* Zr2Ga (I4/mcm, tetragonal): DFT-r2SCAN (remark: without LO-TO splitting) highest optical phonon frequency at Γ 229 cm^-1
* Mg2CdBN3 (P6_3/mmc, hexagonal): SevenNet-0 (machine-learned potential) ΔEf -0.55 eV atom⁻¹
* ordered CsTa0.5Nb0.5O3 (R3m, rhombohedral): DFT (LDA) electron effective mass m* 1.16 m_0
* AuGaSnS4 (I-4, tetragonal): DFT-r2SCAN (remark: doubtful) orientationally averaged electronic relative permittivity εr,∞ 7.370, mean long-wavelength refractive index 2.715
* In5N3P2 (R-3m): DFT-PBEsol theoretical VBM–CBM gap 0.00 eV
* Au3TaSeTe3 (R3m, rhombohedral): evGW0@PBEsol theoretical Eg (direct) 1.760 eV
* seifertite (SiO2) (Pbcn, orthorhombic): r²SCAN+D3(BJ)-ATM volume per atom 7.6 Å³/atom [expt.: SiO2 (P3221): volume 12.55 Å³/atom (diffraction)]
* stannite Cu2ZnSiTe4 (I-42m, tetragonal), +2.4% biaxial strain in the (100) plane: BEEF-vdW (remark: doubtful: the gap is so narrow that the bands may be crossed or inverted) theoretical Eg (direct) 0.045 eV [expt.: unstrained Cu2ZnSiTe4 (tetragonal, I-42m): band gap 1.47 eV]
* Ag2Cu2TiTe4 (I-42m, tetragonal), +0.75% biaxial strain in the (001) plane: PET-MAD-S 1.6 (machine-learned potential) (remark: without LO-TO splitting) highest optical phonon frequency at Γ 265 cm^-1
* MoIn4 (Im-3m, cubic): MACE-MPA-0 (machine-learned potential) isotropic aggregate VP 4.175 km/s, speed of sound (shear waves, polycrystal) 2.339 km/s, θD from elastic constants 262.9 K
* Co2Pt2NiAl (P4mm, tetragonal): DFT-PBEsol electronic density of states near the Fermi level (within about 0.2 eV) 0.971 states/eV per atom, spin polarisation near the Fermi level -43.01 %, G_VRH 102.7 GPa, VRH-averaged elastic modulus E 267.2 GPa, elastic stiffness constant C11 389.1 GPa, elastic stiffness constant C12 118.5 GPa
* Li2ZnBr4 (P-42m, tetragonal): DFT-PBEsol static εr 5.3